Calculated properties

compound & symmetry & case & functional & remark & result & experimental value \\
\hline
CaRh2TlPb & I4mm & pressurized to 5 GPa & HSE06 & - & lowest optical phonon at the zone centre (negative if imaginary) 53.75 cm⁻¹ & - \\
CaF$_6$Pb & #225 & under 4 GPa pressure & LDA & - & mean electronic relative permittivity 2.111; long-wavelength refractive index (mean over directions) 1.453; birefringence (extraordinary less ordinary index) 0.000 & - \\
Co4Pt & Immm & on the lattice of Co4Ni & GAM & - & density of states within about 0.2 eV of the Fermi level 1.026 states/eV per atom; spin polarisation near the Fermi level -73.89 %; largest spin moment on one atom 1.826 μB & - \\
BeSe$_2$Zn & #26 & - & r²SCAN & - & mean electronic relative permittivity 5.944; long-wavelength refractive index (mean over directions) 2.438 & - \\
B$_2$Se$_3$ & #36 & - & HSE06 & - & calculated band gap 2.66 eV & - \\
L12 GeNi$_3$ & #221 & -4.5% (111) biaxial strain & PBEsol & without LO-TO splitting & highest zone-center phonon frequency 369 cm-1 & - \\
CaLi$_2$Se$_4$Si & #82 & - & HSE06 & - & formation energy -1.22 eV/atom & - \\
Se$_5$Te$_2$Zn$_7$ & #160 & - & r²SCAN & - & mean electron effective mass 0.12 m_e & - \\
C$_2$NbZr$_2$ & #15 & at the lattice parameters of Ta$_2$NbC$_2$ & HISS & - & density of states within about 0.2 eV of the Fermi level 0.356 states/eV per atom & - \\
LaNbS4 & P2/c & - & r²SCAN+D3(BJ) & - & calculated band gap 1.19 eV & - \\
C$_2$Sc$_3$Te$_2$Y & #156 & - & SCAN+rVV10 & - & density of states within about 0.2 eV of the Fermi level 0.264 states/eV per atom & - \\
NaO$_2$Y & #194 & ε = +2% along [11$\bar{2}$0], all other strain components zero & PBEsol & - & energy relative to the unstrained cell 3.755 meV/atom; uniaxial stress, positive in tension 4.259 GPa & - \\
Pb5S2Se3 & I4/mmm & +1.5% biaxial strain in the (001) plane & r²SCAN & - & calculated band gap 0.72 eV & - \\
FLiO$_3$Se & #12 & - & rVV10 & - & formation energy -1.33 eV/atom & - \\
Cu$_2$MgSeSiTe$_3$ & #8 & at the lattice parameters of MgCu$_2$SiSTe$_3$ & HSE06 & - & calculated smallest direct gap 1.786 eV & - \\
Ca$_2$F$_2$S & #164 & - & PET-OMat-S (machine-learned potential) & - & volume 17.7 Å³/atom & - \\
tausonite (O$_3$SrTi) & - & +1.12% [110]/[001] shear strain & r²SCAN & - & lowest optical phonon at the zone centre (negative if imaginary) -94.62 cm⁻¹; mean electronic relative permittivity 5.639; long-wavelength refractive index (mean over directions) 2.375 & unstrained O3SrTi (Pm-3m): electronic permittivity 6.2 (square of refractive index), refractive index 2.49 \\
ordered SnSe$_{0.5}$S$_{1.5}$ & #166 & (0001) plane strained biaxially by +2.4%, remaining dimensions unchanged & r²SCAN & doubtful & mean electronic relative permittivity 6.761; long-wavelength refractive index (mean over directions) 2.600 & - \\
AgCaSbSr & #216 & - & WC & - & volume 27.8 Å³/atom & - \\
AgNiTi$_4$ & #123 & at the lattice parameters of Ti$_4$NiCu & PBEsol+SOC & - & density of states within about 0.2 eV of the Fermi level 0.596 states/eV per atom & - \\
AuIn3As2Te2 & P-4m2 & at 2 GPa & PBEsol & - & lowest optical phonon at the zone centre (negative if imaginary) 14.07 cm⁻¹ & - \\
NbO$_5$V & #31 & +2.4% (001) biaxial strain & r²SCAN & - & energy relative to the unstrained cell 7.272 meV/atom; mean in-plane stress, positive in tension 3.505 GPa & - \\
Sr2Cu2SiGe & P-6m2 & - & SevenNet-0 (machine-learned potential) & without LO-TO splitting & highest zone-center phonon frequency 261 cm-1 & - \\
Ni4InAl3 & P4/mmm & - & HSE06 & - & calculated band gap 0.00 eV & - \\
Pd$_2$Ti & #139 & ε = +3% along [100], all other strain components zero & PET-OMAD-S (machine-learned potential) & - & lowest optical phonon at the zone centre (negative if imaginary) 128.7 cm⁻¹ & - \\
half-Heusler GePtTi & #216 & -0.75% [110] uniaxial strain & B1WC & - & calculated smallest direct gap 2.681 eV & - \\
NiPtTiZn & #119 & - & r²SCAN & - & mean Fermi velocity 1.952 10⁵ m/s & - \\
Al$_4$C$_2$SSe & #82 & - & r²SCAN & - & volume 15.8 Å³/atom & - \\
ordered GaP$_{0.4}$Sb$_{0.6}$ & #119 & at the lattice parameters of Al$_5$P$_2$Sb$_3$ & r²SCAN & - & calculated band gap 0.38 eV & GaP0.4Sb0.6 (alloy, zinc blende, F-43m): band gap 1.04 eV (film, 300 K, spectroscopic ellipsometry) \\
BeNaP & #194 & - & r²SCAN & - & volume 17.0 Å³/atom & - \\
AlLiTe$_2$ & #164 & - & PET-MAD-S 1.6 (machine-learned potential) & - & formation energy -0.74 eV/atom & - \\
In$_2$Se$_2$SnTe$_2$ & #160 & - & rVV10 & - & volume 29.8 Å³/atom & - \\